At the MACE-MPA-0+D3(BJ) (machine-learned potential) level, CdSiO3 (R32) shows a volume of 10 Å³ per atom. Measurements on CdSiO3 (P21/c) find a volume of 12.62 Å³/atom (293 K, diffraction).
At the MACE-MPA-0 (machine-learned potential) level, W4GaAlC2 (P-6m2) shows a bulk modulus of 217 GPa.